DFT results

Compound	Space group	observed	Method	Calculated energy band gap [eV]
sphalerite ZnTe	-	band gap = 2.26 eV (298 K)	LDA	0.87
ThOS	#129	band gap = 2.22 eV (single crystal, single-crystal optical absorption)	HSE	2.07